Simulation summary

CrB-type NbB in #63, -1.6% equibiaxial strain in (001) | DFT-r2SCAN | density of states within about 0.2 eV of the Fermi level: 0.216 states/eV per atom | mean Fermi velocity: 6.276 10⁵ m/s | energy relative to the unstrained cell: 11.25 meV/atom | mean in-plane stress, positive in tension: -10.18 GPa
NiIn2 in #225, -1% equibiaxial strain in (001) | WC | lowest optical phonon at the zone centre (negative if imaginary): 137.6 cm⁻¹
β-GaN, -3% (110) biaxial strain, out-of-plane dimension fixed | DFT-HSE06 | calculated smallest direct gap: 3.345 eV [measured: unstrained GaN (zincblende, F-43m): band gap 3.3 eV (low temperature)]
Zr3VC4 in #65 | PET-OMAD-S (machine-learned potential) | lowest optical phonon at the zone centre (negative if imaginary): 139.6 cm⁻¹
ordered Ga0.75Al0.25Sb0.5As0.5 in #25 | DFT-HSE06 | calculated smallest direct gap: 0.818 eV | hole mass (harmonic mean over directions): 0.128 m_e
Mg2ZnSSe2 in #156, cell parameters taken from Cd2ZnSSe2 | DFT-PBEsol | lowest optical phonon at the zone centre (negative if imaginary): 31.49 cm⁻¹
Cs2KTlCl6 in #225 | DFT-r2SCAN | volume: 34 Å³ per atom
Cr3Si-type Nb3Rh | DFT-PBEsol | lowest optical phonon at the zone centre (negative if imaginary): 107.8 cm⁻¹
ordered Cd0.5Hg0.5S in #156, superlattice, 1/1 stacking | DFT-PBEsol (remark: doubtful) | lattice thermal conductivity along the c axis at 300 K: 2.228 W/(m K)
ordered In2S0.5Se0.5 in #12, +2% equibiaxial strain in (001) | vdW-DF-cx | lowest optical phonon at the zone centre (negative if imaginary): 36.96 cm⁻¹
Be2SeTe in I-42d | MACE-MPA-0+D3(BJ) (machine-learned potential) | bulk modulus: 79 GPa
MgB2GeO6 in #148, +1.5% equibiaxial strain in (11-20) | r2SCAN+rVV10 | volume: 9 Å³ per atom
PdAuIn2 in Fm-3m, on the lattice of PdNiIn2 | SCAN | density of states within about 0.2 eV of the Fermi level: 0.223 states/eV per atom | mean Fermi velocity: 12.45 10⁵ m/s
KLaTi2O6 in C2/m | DFT-r2SCAN | lowest optical phonon at the zone centre (negative if imaginary): 36.45 cm⁻¹ | mean electronic relative permittivity: 3.490 | long-wavelength refractive index (mean over directions): 1.868
BeCdSe2 in #115, cell parameters taken from BeZnSe2 | DFT-r2SCAN | mean distance to the nearest neighbour: 2.275 Å | mean distance from the Cd site to its 4 nearest neighbours: 2.521 Å
γ-Mg2GeO4, +2% equibiaxial strain in (001) | DFT (LDA) | volume: 10 Å³ per atom [measured: unstrained Mg2GeO4 (Fd-3m): volume 10.01 Å³/atom (diffraction)]
Zn2GaPN4 in #82 | PET-MAD-S 1.6 (machine-learned potential) | lowest optical phonon at the zone centre (negative if imaginary): 176.7 cm⁻¹
Cs2P2SO5 in #44, -1% equibiaxial strain in (001) | PET-OMat-S (machine-learned potential) | volume: 25 Å³ per atom
Sr2ScSbO6 in #87, +1.6% equibiaxial strain in (110) | r2SCAN+rVV10 | energy relative to the unstrained cell: 7.058 meV/atom | mean in-plane stress, positive in tension: 5.311 GPa
wurtzite BeS, -1.5% equibiaxial strain in (11-20) | HSE06+BSE | refractive index at 589 nm with excitons: 2.495
CuSnSbTe in #160 | DFT-r2SCAN | lowest optical phonon at the zone centre (negative if imaginary): 35.77 cm⁻¹
Y2FeZnC in #123 | HSE12s | volume: 18 Å³ per atom
NbTiN in P4/nmm | AM05 | density of states within about 0.2 eV of the Fermi level: 0.384 states/eV per atom
HfTiAg2 in P4mm | DFT-r2SCAN | resistivity from phonons at 300 K (in the basal plane): 16.17 μΩ cm | resistivity from phonons at 300 K (along c): 26.67 μΩ cm | electron-phonon coupling constant λ: 0.262 | electrons' mean free path at 300 K: 7.838 nm
Cs2SrMnI5Br in #107 | DFT-r2SCAN | net magnetic moment: 0.5 μB per atom
W2RuNi in #123 | TM | volume: 14 Å³ per atom
MgPd2Ag3 in #191 | DFT-PBEsol | volume: 18 Å³ per atom
BaP in P-62m | DFT-r2SCAN | density: 4.163 g/cm³ | mean distance to the nearest neighbour: 2.757 Å | lattice constant a: 8.514 Å | lattice constant c: 6.416 Å | mean distance from the Ba site to its 6 nearest neighbours: 3.302 Å
ordered MgSe0.4Te0.6 in #119, +0.8% uniaxial deformation along [001] | HSEsol | calculated band gap: 2.9 eV
ordered Sr0.5Ca0.5O in #129, superlattice, 2/2 stacking | revTPSS | volume: 16 Å³ per atom
BaHfSb2 in #166, cell parameters taken from BaHfAs2 | DFT-PBEsol | lowest optical phonon at the zone centre (negative if imaginary): 115.8 cm⁻¹
Hf2TiSe6 in #148 | r2SCAN+D3(BJ)+SOC (remark: doubtful: it includes the strain energy of another functional's geometry) | formation energy: -1.5 eV per atom